compound & space group & case & observed & functional & remark & result \\
\hline
orthorhombic SnInLiO4 & Pmc21 & - & - & DFT (PBEsol) & - & density 6.175 g/cc; mean distance to the closest neighbouring atom 2.057 Å; cell length a 3.218 Å; b-axis lattice constant 9.491 Å; c lattice constant 5.362 Å; mean distance d_avg of the 5 nearest atoms from the Li site 2.211 Å \\
CoNi2CuAl4 & Pmmm & - & - & DFT (PBEsol) & - & volume 11.9 Å³ per atom \\
triclinic V2HgP4O14 & P-1 & - & a = 4.848, b = 6.892, c = 8.077 Å (single crystal, single-crystal X-ray diffraction, on the paper's own axes) & r2SCAN meta-GGA & - & cell length a 4.836 Å; b-axis lattice constant 6.935 Å; c lattice constant 8.052 Å; density 4.182 g/cc; mean distance to the closest neighbouring atom 1.589 Å; minimum first-shell distance around V 1.935 Å \\
orthorhombic In8As5Sb3 & Pmm2 & Pmm2 ordering, 54% unlike pairs & - & r2SCAN+rVV10 & doubtful: it includes the strain energy of another functional's geometry & energy relative to the ordered Pm structure -1.886 meV/atom \\
InGa2AlO6 & Cm & -1.6% biaxial strain in the (001) plane & - & DFT (PBEsol) & - & cell length a 12.33 Å; b-axis lattice constant 3.060 Å; c lattice constant 5.968 Å; density 5.708 g/cc; mean distance to the closest neighbouring atom 1.850 Å; minimum first-shell distance around Al 1.766 Å \\
rhombohedral GaCdNi4Mn2 & R-3m & - & - & DFT (PBEsol) & - & formation energy from the elements -0.10 eV per atom \\
rhombohedral Ge3Si2 & R3m & (0001) plane strained biaxially by -1.6% & - & PET-OMAD-S (machine-learned potential) & - & volume 21.0 Å³ per atom \\
cubic Ni4SiGeO8 & F-43m & (001) plane strained biaxially by -3% & - & DFT-LDA & - & theoretical Eg 0.29 eV \\
orthorhombic NbVO4 & Pmma & +3% uniaxial deformation along [010], cell otherwise fixed & - & MACE-MPA-0 (machine-learned potential) & - & energy difference ΔE with respect to the unstrained lattice 9.217 meV/atom; uniaxial stress (tension positive) 5.110 GPa \\
Ca2TiSnO6 & P4mm & - & - & r2SCAN meta-GGA & doubtful & orientationally averaged effective hole mass (harmonic average) 1.592 mₑ \\
wurtzite beryllium selenide & - & - & - & r2SCAN meta-GGA & - & C33 185.2 GPa; C44 46.67 GPa \\
trigonal MoNbTa2Se8 & P3m1 & - & - & r2SCAN meta-GGA & - & theoretical Eg 0.00 eV \\
CuBiCl4 & C2/m & - & - & PET-OMAD-S+D3(BJ) (machine-learned potential) & - & volume 23.1 Å³ per atom \\
rhombohedral CsKH6SnO6 & R3 & - & - & r2SCAN meta-GGA & - & volume 11.7 Å³ per atom \\
AlBNSb & P-6m2 & - & - & PBE+D3(BJ) & - & lowest zone-center optical phonon frequency (negative if imaginary) -270.2 cm-1 \\
PbSn3O4 & - & sheet & - & BLYP+SOC & doubtful & CBM depth below vacuum 2.64 eV \\
tetragonal WTiLi2O6 & P4/mmm & - & - & r2SCAN meta-GGA & - & theoretical minimum direct band gap 1.239 eV \\
HfPtS4 & C2/m & - & - & DFT-LDA & doubtful: it includes the strain energy of another functional's geometry & formation energy from the elements -1.11 eV per atom \\
trigonal Zn4S3Se & P3m1 & - & - & revPBE+D3 & - & formation energy from the elements -0.87 eV per atom \\
SnGeC6 & P-42m & - & - & PET-OMat-S (machine-learned potential) & - & lowest zone-center optical phonon frequency (negative if imaginary) 186.8 cm-1 \\
cubic Fe2Sc & Fd-3m & - & - & DFT (PBEsol) & without LO-TO splitting & top zone-centre optical mode 345 cm-1 \\
trigonal Ga3P2As & P3m1 & - & - & GW (G0W0@PBE) & - & theoretical Eg 1.85 eV \\
orthorhombic Nb2TaC3 & Immm & (001) plane strained biaxially by -2% & - & DFT-LDA & - & longest Ta bond length in the first coordination shell 2.188 Å; εzz (z normal to the (001) plane) 1.357 % \\
monoclinic Ir6MoTi5 & Pm & (010) plane strained biaxially by -1.5% & - & PET-OMAD-S (machine-learned potential) & - & energy difference ΔE with respect to the unstrained lattice 7.423 meV/atom; average of the two in-plane principal stresses (tension taken as positive) -5.609 GPa \\
Cr4AlPbC2 & P-6m2 & on the lattice of Cr4AlGeC2 & - & DFT (PBEsol) & - & density of states N(E) averaged over approximately EF ± 0.2 eV 0.854 states/eV per atom; spin polarization ratio near the Fermi energy 1.40 %; highest spin moment of any atom 0.374 μB \\
monoclinic ZrSi2N4 & Pm & - & - & GLLB-SC & - & theoretical minimum direct band gap 4.191 eV \\
Ga3InSb4 & P-43m & - & - & DFT (PBEsol) & - & K0 49 GPa \\
rhombohedral strontium titanium oxide & R3m & with the lattice vectors of BaTiO3 & - & WC & - & orientationally averaged effective hole mass (harmonic average) 1.419 mₑ \\
tetragonal Pb5SSe4 & I4/mmm & (110) biaxial strain, ε∥ = -2.25%, ε⊥ = 0 & - & MACE-MPA-0 (machine-learned potential) & - & energy difference ΔE with respect to the unstrained lattice 12.01 meV/atom; average of the two in-plane principal stresses (tension taken as positive) -3.095 GPa \\
cubic InNiNd4 & F-43m & - & - & DFT (PBE) & - & formation energy from the elements -0.30 eV per atom \\
tetragonal PdSrO2 & P4/mmm & (100) plane strained biaxially by -1% & - & PET-MAD-S 1.6 (machine-learned potential) & - & energy difference ΔE with respect to the unstrained lattice 2.123 meV/atom; average of the two in-plane principal stresses (tension taken as positive) -2.527 GPa \\
monoclinic Ni2CoIrSi4 & Pm & (001) plane strained biaxially by +3% & - & DFT (PBE) & - & density of states N(E) averaged over approximately EF ± 0.2 eV 0.402 states/eV per atom; energy difference ΔE with respect to the unstrained lattice 21.09 meV/atom; average of the two in-plane principal stresses (tension taken as positive) 8.219 GPa \\